Calculated properties

| Compound | Space group | System | experimental value | Method | Remark | Result |
|---|---|---|---|---|---|---|
| ZnO$_2$ | No. 205 | - | ZnO2 (Pa-3): band gap = 4.5 eV (nanostructure, optical measurement) | r²SCAN50 | - | calculated E$_{gap}$ 8.44 eV |
| BiSc3S2Te4 | R3m | - | - | rVV10 | - | formation enthalpy -1.07 eV/atom |
| Mn3Fe5 | R32 | - | - | HSE06 hybrid DFT | - | magnetic moment per atom 3.35 μ_B/atom |
| Ba2HgAsSb | P21/m | - | - | HSE06 hybrid DFT | - | formation enthalpy -1.00 eV/atom |
| YCuOSe | No. 129 | - | optical gap = 2.58 eV (tetragonal, powder, direct, diffuse reflection) | HSE06 hybrid DFT | - | calculated E$_g$^dir 2.426 eV; hole eff. mass (directional harmonic avg.) 0.577 mₑ |
| Ag$_2$HgSnS$_4$ | No. 121 | -0.5% [001] uniaxial strain | unstrained Ag2HgSnS4 (orthorhombic): band gap = 1.38 eV (298 K) | vdW-DF2 | - | calculated E$_{gap}$ 0.00 eV |
| MgPbP$_2$O$_8$ | No. 12 | - | - | r2SCAN meta-GGA | - | lowest q = 0 optical phonon frequency ν$_{opt}$ (minus sign if imaginary) 105.9 1/cm; mean κ$_{lat}$ (T = 300 K) 6.247 W m-1 K-1; average lattice thermal conductivity of the isotopically pure crystal at 300 K 6.275 W m-1 K-1 |
| BaRuIrAs$_2$ | No. 119 | - | - | rev-vdW-DF2 | - | formation enthalpy -0.68 eV/atom |
| ordered Mg$_{0.75}$Hg$_{0.25}$Te | No. 215 | P = 2 GPa | - | HSE06 hybrid DFT | - | calculated E$_g$^dir 2.064 eV |
| calcium scandium ruthenium oxide (Ca2ScRuO6) | Fm-3m | - | - | rSCAN | not the ground state | magnetic moment per atom 0.30 μ_B/atom |
| Cu$_2$O$_3$ | No. 43 | - | - | r2SCAN meta-GGA | - | Voigt–Reuss–Hill shear modulus 54.37 GPa; isotropic Young's modulus in the Voigt–Reuss–Hill (VRH) scheme 141.2 GPa; Poisson's ratio ν$_H$ in the Hill approximation 0.298; longitudinal acoustic velocity (polycrystalline average) 5.649 km/s; isotropic aggregate V$_S$ 3.028 km/s |
| B1 ZrN | - | +1.2% [001] uniaxial strain | unstrained ZrN (fcc, Fm-3m): resistivity = 21 μΩ cm | r2SCAN meta-GGA | - | ρ(300 K) 15.0 micro-ohm cm |
| Pd$_5$Ag$_3$ | No. 65 | +0.8% [010] uniaxial strain | - | EAM (force field) | - | lowest q = 0 optical phonon frequency ν$_{opt}$ (minus sign if imaginary) 79.84 1/cm |
| HfTiSi | P-62m | - | - | PET-OMat-S (machine-learned potential) | - | B$_0$ 138 GPa |
| Sc$_4$AlGaN$_2$ | No. 187 | - | - | DFT (PBEsol) | - | ρ(300 K) 35.5 micro-ohm cm |
| ordered Sn$_{0.25}$Si$_{0.75}$ | No. 63 | (001) plane strained biaxially by -1% | - | r2SCAN meta-GGA | - | first-shell Sn bond distance (max.) 2.661 angstrom; ε$_{zz}$ (z normal to the (001) plane) 0.755 % |
| In3Ga | Pm-3m | - | - | DFT (PBEsol) | - | volume per atom 23.6 A^3/atom |
| V2In | I4/mmm | - | - | PET-OMAD-S (machine-learned potential) | - | volume per atom 15.6 A^3/atom |
| SrMnAs | No. 129 | - | - | HSE06+D3(BJ) | not the ground state; doubtful: it relaxed to a cell whose proportions differ from the given one's by over 8% | volume per atom 22.7 A^3/atom |
| ZnGa2SiAs4 | I-42m | -1% biaxial strain in the (100) plane | - | r2SCAN meta-GGA | - | volume per atom 21.8 A^3/atom |
| ZnMoO$_4$ | No. 13 | +3% [001] uniaxial strain | - | HSE06 hybrid DFT | - | lowest q = 0 optical phonon frequency ν$_{opt}$ (minus sign if imaginary) 73.40 1/cm |
| MgSi | Pnma | - | - | DFT (PBEsol) | - | density of states N(E) averaged over approximately E$_F$ ± 0.4 eV 0.298 states/eV per atom; Voigt–Reuss–Hill shear modulus 29.77 GPa; isotropic Young's modulus in the Voigt–Reuss–Hill (VRH) scheme 77.40 GPa; Poisson's ratio ν$_H$ in the Hill approximation 0.300; longitudinal acoustic velocity (polycrystalline average) 6.691 km/s; isotropic aggregate V$_S$ 3.575 km/s |
| ordered Ga$_{0.5}$Al$_{0.5}$N | No. 129 | - | - | DD-PBE0 | - | calculated E$_g$^dir 3.609 eV |
| Y2SiC2N6 | C2/m | - | - | SG4 | - | hole eff. mass (directional harmonic avg.) 1.344 mₑ |